AgCuN$_{2}$C$_{2}$O$_{2}$ (space group #12) | r2SCAN+rVV10 (remark: doubtful: it includes the strain energy of another functional's geometry) | formation energy 0.32 eV per atom
Ag$_{3}$Ni (space group #221) | HSE | calculated band gap 0.00 eV
Ag5In (space group P2/m) | HSE | calculated band gap 0.00 eV
Ga$_{2}$Ru$_{3}$Mn (space group #164) | GGA-PBEsol | volume 13.1 Å³ per atom
HgRb$_{2}$Se$_{2}$ (space group #139) | GW (G0W0@PBE) | calculated smallest direct gap 3.434 eV
InTlK$_{2}$Cl$_{8}$ (space group #82), under 1 GPa | r2SCAN+D3(BJ)-ATM | mean electronic relative permittivity 2.865 | long-wavelength refractive index (mean over directions) 1.693 | birefringence (extraordinary less ordinary index) -0.011
BiN$_{2}$F$_{5}$ (space group #71) | GW (G0W0@HSE06) | calculated band gap 6.96 eV
GaSc$_{3}$N$_{4}$ (space group #65) | PET-OMAD-S (machine-learned potential) | lowest optical phonon at the zone centre (negative if imaginary) 104.2 cm⁻¹
Fe$_{3}$N$_{2}$ (space group #139), uniaxial strain ∥ [100]: +0.75% | rev-vdW-DF2 (remark: not the ground state) | density of states within about 0.4 eV of the Fermi level 1.192 states/eV per atom | largest spin moment on one atom 2.458 μB
ZnCu$_{6}$Au (space group #123), lattice parameters set to NiCu$_{6}$Zn values | TPSS | density of states within about 0.2 eV of the Fermi level 0.247 states/eV per atom
ScCoZn (space group Imma) | HSE | bulk modulus 119 GPa
AgF$_{2}$ (space group #14), -0.5% (001) biaxial strain | PET-OMat-S (machine-learned potential) (remark: without LO-TO splitting) | highest zone-center phonon 437 cm⁻¹
Co3Rh (space group Pm-3m) | GGA-PBEsol | bulk modulus 226 GPa
TiSiO$_{4}$ (space group #216) | LDA | shear modulus (Hill average) 25.68 GPa | Young's modulus (Hill average) 71.97 GPa | elastic constant C11 144.6 GPa | elastic constant C12 110.4 GPa | elastic constant C44 33.77 GPa
AlSc$_{4}$N$_{5}$ (space group #71) | HSE | calculated smallest direct gap 1.841 eV
Ni2CuAl3 (space group Cmmm) | r²SCAN (remark: without LO-TO splitting) | highest zone-center phonon 350 cm⁻¹
Ni3SnN (space group Pm-3m), +3% biaxial strain in the (111) plane, other dimensions held | LAK | density of states within about 0.2 eV of the Fermi level 0.664 states/eV per atom | energy relative to the unstrained cell 23.28 meV/atom | mean in-plane stress, positive in tension 8.905 GPa
AlHf$_{5}$C$_{2}$ (space group #187) | PET-OMAD-S (machine-learned potential) | formation energy -0.62 eV per atom
Rb$_{2}$SeBr$_{4}$ (space group #139), -1% (110) biaxial strain | SG4 | lowest optical phonon at the zone centre (negative if imaginary) 26.64 cm⁻¹ | mean electronic relative permittivity 3.291 | long-wavelength refractive index (mean over directions) 1.814
TiZrTe$_{4}$ (space group #10), uniaxial strain ∥ [001]: -3% | HSE03+SOC (remark: doubtful) | density of states within about 0.2 eV of the Fermi level 0.239 states/eV per atom
IrTiGe (space group #187), uniaxial strain ∥ [0001]: +1.5% | HSE | density of states within about 0.2 eV of the Fermi level 0.554 states/eV per atom | mean Fermi velocity 5.065 10⁵ m/s | energy relative to the unstrained cell 2.977 meV/atom | uniaxial stress, positive in tension 4.571 GPa
Hf$_{3}$Ti$_{2}$CN$_{4}$ (space group #187) | r²SCAN | density of states within about 0.2 eV of the Fermi level 0.708 states/eV per atom | elastic constant C11 431.7 GPa | elastic constant C12 151.9 GPa | elastic constant C13 88.56 GPa | elastic constant C33 664.9 GPa | elastic constant C44 -5.96 GPa
W$_{7}$Cr$_{2}$V$_{3}$ (space group #71), +2.4% (100) biaxial strain | r²SCAN (remark: without LO-TO splitting) | highest zone-center phonon 308 cm⁻¹
Cd2Hg3S3Se2 (space group Imm2), +2.4% biaxial strain in the (001) plane, other dimensions held | r²SCAN | lowest optical phonon at the zone centre (negative if imaginary) 22.08 cm⁻¹
W2GeC (space group P63/mmc) | r²SCAN | density of states within about 0.2 eV of the Fermi level 0.460 states/eV per atom
Zn$_{3}$MgO$_{4}$ (space group #215), under 2 GPa | DD-r2SCANH | calculated smallest direct gap 3.906 eV; vs experimental value: Mg0.25Zn0.75O (alloy, wurtzite, P63mc): band gap 3.8 eV (film, 300 K, optical absorption)
ScNa2O6Br (space group R-3) | GGA-PBEsol (remark: doubtful: two programs disagree under PBEsol) | mean electronic relative permittivity 5.464 | long-wavelength refractive index (mean over directions) 2.338
CrMo$_{3}$ (space group #71), +2% (001) biaxial strain | r²SCAN | lowest optical phonon at the zone centre (negative if imaginary) 137.3 cm⁻¹
ScGaAl2N4 (space group P3m1) | GGA-PBEsol | volume 11.6 Å³ per atom
MoAsP (space group C2/m) | GGA-PBEsol (remark: without LO-TO splitting) | highest zone-center phonon 350 cm⁻¹
stannite SnCdAg$_{2}$S$_{4}$ | MACE-MPA-0 (machine-learned potential) | highest zone-centre vibration of the computed cell 303.1 cm⁻¹
HgMgTe$_{2}$ (space group #31), under 1 GPa | GGA-PBEsol (remark: without LO-TO splitting) | highest zone-center phonon 269 cm⁻¹